Compound; Space group; System; Functional; Remark; Result; measured
ScZr4Os5; P4/m; (310) surface; r²SCAN; -; work function 4.32 eV; -
LiGaSiAs2Te; Cc; -; r2SCAN+rVV10; -; "shear modulus 26 GPa; Young's modulus 67 GPa"; -
ZnBe31O32(210) surface; P-4m2; -; r²SCAN; -; surface energy 3.13 J/m2; -
GeSiTe3; R-3; -; r2SCAN+rVV10; -; bulk modulus 18 GPa; -
Gd2O3; Pnma; -; r²SCAN; without LO-TO splitting; highest zone-center phonon frequency 589 cm-1; Gd2O3 (Ia-3): highest zone-centre phonon = 569 cm⁻¹ (powder, Raman)
Ti5InGaC3(0001) surface; R3m; -; PBEsol; -; surface energy 1.80 J/m2; -
Ba3LaSn4O12; Im-3m; -; r2SCAN, for the best-conducting or the mean polarisation; -; energy of the lowest plasmon for the best-conducting or the mean polarisation 1.51 eV; -
CrSbSe4; C2/m; -; r2SCAN+rVV10; the magnetic order is undecided; "largest atomic moment 2.81 μB; magnetisation 0.23 T; size of the spin polarisation at Fermi level 9 %; lead of parallel spins over the best other order -1 meV per magnetic atom"; -
SmAgBi2; P4/nmm; -; isotropic Eliashberg theory in r2SCAN; -; superconducting temperature by isotropic Eliashberg theory in r2SCAN 0.1 K; -
CsSr2LaNi8P8; P4/nmm; -; PBEsol; -; "shear modulus 38 GPa; Young's modulus 97 GPa"; -
La2Pt2O7; Fd-3m; -; r2SCANh; -; calculated band gap 2.16 eV; -
Sr4Dy4AgCu2AuTe6Se6; Pm; temperature: 300; r2SCAN+rVV10; -; lattice thermal conductivity along c at 300 K by the Boltzmann equation in r2SCAN 0.53 W/(m K); -
RuAs; P63/mmc; -; r²SCAN; -; bulk modulus 194 GPa; -
LuS2; P21/c; -; r²SCAN; -; "shear modulus 50 GPa; Young's modulus 125 GPa"; -
GaAlGeSiAs2(10-10) surface; P63mc; -; r2SCAN+rVV10; -; surface energy 1.09 J/m2; -
InGa2AlBi2Sb2(01-12) surface; R3m; -; r²SCAN; -; surface energy 0.53 J/m2; -
Sc2Nb2SnC3(10-10) surface; P63/mmc; -; PBEsol; -; work function 3.45 eV; -
TiSnWO6; Pna21; -; r2SCANh; -; formation energy -2.39 eV/atom; -
Ca2TeI2; Immm; -; HSE06+D3; -; "calculated least direct gap 3.28 eV; density 4.21 g/cm³; energy above competing phases 136 meV/atom"; -
Cs2WO3(TeO3); Pnma; (013) face; r²SCAN; -; surface energy 0.25 J/m2; -
wurtzite AlSb; P63mc; -; r2SCAN with the gap of HSE06, with independent particles; -; "film's extinction coefficient k at 365 nm 1.42; film's refractive index n at 365 nm 5.03"; -
Li9O4; P-31m; element: O; harmonic phonons in HSE06 (as a correction to r2SCAN's); -; "root-mean-square displacement of O along one axis at 0 K by HSE06 0.0562 Å; root-mean-square displacement of O along one axis at 298 K by HSE06 0.076 Å"; -
Sc2Pd4SnGe; P4/mmm; -; r2SCAN, harmonic; -; "lowest optical phonon at Γ (negative if imaginary) by r2SCAN 54 cm⁻¹; highest phonon at Γ without the LO shift by r2SCAN 245 cm⁻¹; lowest phonon among the waves that double the cell (negative if imaginary) by r2SCAN 32 cm⁻¹; most imaginary phonon (negative, or 0 if there is none) by r2SCAN 0 cm⁻¹; top of the phonon spectrum by r2SCAN 246 cm⁻¹; mean phonon frequency by r2SCAN 125 cm⁻¹"; -
cubic Zn3N2; -; -; r²SCAN; -; calculated band gap 0.12 eV; Zn3N2 (Ia-3): optical gap = 1.52 eV (film, direct transition assumed, optical absorption)